formula & space group & measured & functional & result \\
\hline
B2 O5 V2 & Pna2$_{1}$, No. 33 & - & r2SCAN+U & density 4.19 g/cm³; energy above competing phases 117 meV/atom \\
O3 Te1 & C2, No. 5 & O3 Te1 (VF3-type rhombohedral (phase I, beta-O3 Te1), R-3c): band gap 3.25 eV (powder) & DD-r2SCANH with spin-orbit coupling & calculated band gap 1.8 eV \\
F48 Ga8 H2 K4 Mg8 N1 Na1 O2 Rb2 & P1, No. 1 & - & DFT (r2SCAN) & density 3.19 g/cm³; cohesive energy 4.39 eV/atom \\
Co1 Mg1 S2 & Cm, No. 8 & - & r2SCAN+rVV10 & energy of formation -1.1 eV per atom \\
beta-SrBr$_{2}$ & Fm$\bar{3}$m, No. 225 & - & hybrid DFT (HSE06) & calculated band gap 5.3 eV \\
Bi1 Ga1 O2 & Ibam, No. 72 & - & r2SCAN+rVV10 & density 7.03 g/cm³; energy above competing phases 324 meV/atom; cohesive energy 4.13 eV/atom \\
As2 Se1 Y2 Zn1 & R3m, No. 160 & - & r2SCAN+rVV10 & volume 24 Å³ per atom \\
Cr1 Cu2 O5 & I4$_{1}$/a, No. 88 & - & hybrid DFT (HSE06) & largest atomic moment 0.72 μB; magnetisation 0.00 T; lead of parallel spins over the best other order -5 meV per magnetic atom \\